{"compound": "orthorhombic Mn₂Fe₃Ga₃", "space_group": "Pmmm, No. 47", "method": "GGA-PBEsol", "net magnetization [Bohr magnetons per atom]": 1.4}
{"compound": "trigonal TiCo₂IrSi₅", "space_group": "P3m1, No. 156", "method": "PET-OMat-S (machine-learned potential)", "elastic stiffness coefficient c44 [GPa]": 61.30, "Poisson's ratio (Voigt–Reuss–Hill average)": 0.363, "longitudinal wave velocity of the polycrystalline aggregate [km s⁻¹]": 6.048, "S-wave velocity of the polycrystalline material [km s⁻¹]": 2.802, "θ_D from the mean sound velocity [K]": 387.4}
{"compound": "tetragonal TiCr₂Pt₉", "space_group": "P4/mmm, No. 123", "method": "r²SCAN", "formation energy from the elements [eV atom⁻¹]": -0.5}
{"compound": "cubic Sr₂NiTaO₆", "space_group": "Fm3̄m, No. 225", "system": "ferromagnetic order", "method": "r²SCAN", "lattice parameter a [Å]": 7.842, "volumetric mass density [g cm⁻³]": 7.037, "average nearest-neighbor distance ⟨d_NN⟩ [Å]": 2.116}
{"compound": "tetragonal SRO327", "space_group": "I4/mmm, No. 139", "system": "under biaxial strain of +1% in the (110) plane", "method": "GGA-PBEsol", "remark": "doubtful", "average volume per atom [Å³ per atom]": 13, "measured": "unstrained Sr3Ru2O7 (I4/mmm): volume = 12.96 Å³/atom (diffraction)"}
{"compound": "orthorhombic Pd₄NiAgSn₂", "space_group": "Pmmm, No. 47", "method": "SevenNet-0 (machine-learned potential)", "remark": "without LO-TO splitting", "maximum zone-center phonon frequency (no LO-TO splitting) [cm⁻¹]": 167}
{"compound": "trigonal Cd₂Mg₆S₅Te₃", "space_group": "P3m1, No. 156", "method": "r²SCAN", "calculated band gap [eV]": 1.0}
{"compound": "rhombohedral CdPbCl₆", "space_group": "R3̄, No. 148", "method": "SevenNet-0+D3(BJ) (machine-learned potential)", "elastic stiffness coefficient c44 [GPa]": 13.91, "Poisson's ratio (Voigt–Reuss–Hill average)": 0.299, "longitudinal wave velocity of the polycrystalline aggregate [km s⁻¹]": 3.183, "S-wave velocity of the polycrystalline material [km s⁻¹]": 1.705, "θ_D from the mean sound velocity [K]": 191.5}
{"compound": "monoclinic Li₈WSe₃O₁₆", "space_group": "P2, No. 3", "method": "mBJ", "energy at which optical absorption first reaches 10 per micrometre [eV]": 4.892, "reflectivity at 589 nm [%]": 8.006, "n at 589 nm": 1.789, "extinction coefficient k at 589 nm": 0.000, "n at 193 nm": 1.913, "extinction coefficient k at 193 nm": 0.542}
{"compound": "CaAuP", "space_group": "I-4m2", "method": "HSE", "formation energy from the elements [eV atom⁻¹]": -0.8}
{"compound": "orthorhombic cadmium metatitanate", "space_group": "Pnma, No. 62", "method": "PBEsol+U", "calculated band gap [eV]": 2.6, "measured": "band gap = 2.8 eV (powder, diffuse reflectance)"}
{"compound": "orthorhombic SiPtGe", "space_group": "Pnma, No. 62", "method": "DFT-LDA", "calculated band gap [eV]": 0.0}
{"compound": "rhombohedral silver orthothioarsenite", "space_group": "R3c, No. 161", "method": "rSCAN", "remark": "doubtful: it includes the strain energy of another functional's geometry", "formation energy from the elements [eV atom⁻¹]": -0.2, "measured": "formation enthalpy = -111.3 kJ/mol (powder, 298 K, high-temperature reaction calorimetry)"}
{"compound": "trigonal NbWCN", "space_group": "P3m1, No. 156", "system": "at a pressure of 12 GPa", "method": "r²SCAN", "average volume per atom [Å³ per atom]": 10}
{"compound": "tetragonal KTlCl₄", "space_group": "I4₁/a, No. 88", "system": "+4.5% biaxial strain parallel to (100), zero out-of-plane strain", "method": "GGA-PBEsol", "ΔE vs. the undeformed cell [meV/atom]": 7.709, "average in-plane stress (tensile positive) [GPa]": 0.891}
{"compound": "trigonal InAl₅P₃Sb₃", "space_group": "P3m1, No. 156", "system": "under biaxial strain of -1.6% in the (0001) plane", "method": "GGA-PBEsol", "DOS within ~0.4 eV of E_F [states/eV per atom]": 0.110, "ΔE vs. the undeformed cell [meV/atom]": 5.137, "average in-plane stress (tensile positive) [GPa]": -2.058}